| crystal | space group | system | theory | result | measured |
|---|---|---|---|---|---|
| tetragonal Hf2CrCN2 | I4mm, #107 | - | PBEsol | magnetic moment 0.44 μB per atom | - |
| Sb2Te3 | Pnma | - | SevenNet-0+D3(BJ) (machine-learned potential) | volume 31.6 Å³ per atom | Sb2Te3 (R-3m): volume = 31.97 Å³/atom (302 K, diffraction) |
| rhombohedral AlCu | R-3m, #166 | (10-10) surface plane, 4.8 Å slab | PBEsol | surface energy 1.21 J/m² | - |
| monoclinic WMoS4 | Pm, #6 | free-standing 2D crystal, 1 monolayer | optB88-vdW | cleavage energy 0.45 J/m² | - |
| monoclinic MoGeSi | P21/m, #11 | - | LDA | density of states within about 0.4 eV of the Fermi level 0.135 states/eV per atom | - |
| rhombohedral GeBi2Te4 | R-3m, #166 | - | r2SCAN+rVV10 | volume 32.6 Å³ per atom | volume = 29.61 Å³/atom (diffraction) |
| In2Ga4As3P3 | Cm | - | SevenNet-l3i5 (machine-learned potential) | longitudinal speed of sound in a polycrystal 4.687 km/s; transverse speed of sound in a polycrystal 2.659 km/s; elastic Debye temperature 305.1 K | - |
| α-quartz SiO2 | - | (0001) surface plane, 12.7 Å slab | PBEsol+D3 | electron affinity 4.59 eV | SiO2 (amorphous): electron affinity = 0.9 eV (300 K, approximate) |